Within BEEF-vdW, ZnAlAsSe in R3m is found to have a calculated minimum direct band gap of 1.312 eV.
Within GGA-PBEsol, cubic Laves phase GdMg2 is found to have a cell volume per atom of 25.7 Å³ per atom. Experiment gives it a volume of 26.27 Å³/atom (diffraction).
Within SevenNet-0 (machine-learned potential), WMo2SnSe8 in P3m1 (remark: doubtful: it includes the strain energy of another functional's geometry) is found to have a formation energy per atom of -0.51 eV atom⁻¹.
rhombohedral ordered Hf0.75Ti0.25O2 in R-3m, no. 166 (external pressure of 15 GPa) was studied in r²SCAN, where its cell volume per atom equals 9.8 Å³ per atom.
trigonal Cd2Hg2STe3 in P3m1, no. 156 (+0.5% equibiaxial strain in (0001)) was studied in r²SCAN, where its (0001) out-of-plane strain equals -0.388 %.
tetragonal Cu3Ga5Ru in I-4m2, no. 119 was studied in optB88-vdW, where its calculated energy band gap equals 0.00 eV.
Within PET-OMat-S (machine-learned potential), trigonal As2EuLaPd2 in P-3m1, no. 164 is found to have a formation energy per atom of -1.16 eV atom⁻¹.
Within MGGAC, CsAuHgO2 in Cmme is found to have a hole conductivity effective mass (directional harmonic mean) of 0.938 m_0.